DFT-HSE06 run on RbSrBi in P4/nmm finished: computed Eg^dir = 1.24 eV, density ρ = 4.39 g/cc
r²SCAN+U run on YFeSbO6 in P312 finished: computed Eg^dir = 0.73 eV
r²SCAN+U run on VOBr2 in Imm2 finished: computed Eg^dir = 1.66 eV
DFT-HSE06 run on BeGa2SnAs4 in I-4 finished: computed Eg^dir = 1.43 eV
DFT-r2SCAN run on CaNi₃Mn₄O₈ in R3̄m, no. 166 finished: computed Eg^dir = 1.37 eV
HSEsol run on NaAgCl₄ in P2₁/c, no. 14 finished: computed Eg^dir = 2.34 eV, density ρ = 2.92 g/cc, ΔE vs. competing phases = 43 meV per atom
HSE06+D3 run on KNbSe2 in P63/mmc finished: computed Eg^dir = 1.66 eV, density ρ = 5.66 g/cc, ΔE vs. competing phases = -36 meV per atom
DFT-HSE06 run on K₂TiS₃ in C2/m, no. 12 finished: computed Eg^dir = 2.50 eV
DFT-HSE06 run on caesium tantalate (CsTaO₃) in C2/m, no. 12 finished: computed Eg^dir = 5.17 eV
DFT-HSE06 run on Zr2Br3Cl in Pm finished: computed Eg^dir = 0.99 eV
DFT-HSE06 run on CsI3 in R-3m finished: computed Eg^dir = 2.71 eV [expt.: CsI3 (Pnma): band gap 1.79 eV (single crystal)]
DFT-HSE06 run on Rb₂CaTa₂O₇ in I4/mmm, no. 139 finished: computed Eg^dir = 4.17 eV